Simulation summary

We ran DFT (LDA) on cubic ordered Na0.75Li0.25Br (space group Pm-3m) and found that its polycrystalline transverse sound velocity is 2.079 km s⁻¹ and its elastic-constant Debye temperature T_D is 241.7 K.
We ran MACE-MPA-0 (machine-learned potential) on tetragonal TiMo5Ge2 (space group P-4m2) and found that its mean atomic volume is 15.3 A^3/atom.
We ran AM05 on tetragonal LaCoAl5 (space group P4/mmm) (at a pressure of 4.5 GPa) and found that its DOS near E_F (about ±0.2 eV) is 0.267 states/eV per atom.
We ran DFT-HSE06 on tetragonal Ta2Ag (space group P4/nmm) and found that its bulk modulus is 174 GPa.
We ran HSEsol on rhombohedral ordered AlSb0.75As0.25 (space group R-3m) and found that its wavenumber of the lowest-lying optical phonon at the Brillouin zone centre (negative if imaginary) is 48.94 1/cm.
When cubic HfIrCu4 (space group F-43m) is calculated with sX-LDA, the DOS near E_F (about ±0.2 eV) is 0.579 states/eV per atom.
We ran SCAN0 on cubic LiAgSe (space group F-43m) (lattice fixed to that of LiAgTe) and found that its calculated lowest direct band-gap energy E_dir is 1.470 eV.
Experiment gives SrZn2Ge2 (I4/mmm) a band gap of 0 eV (metallic, no gap). When SrZn2Ge2 (space group C2/m) is calculated with DFT-HSE06, the calculated energy gap is 0.00 eV.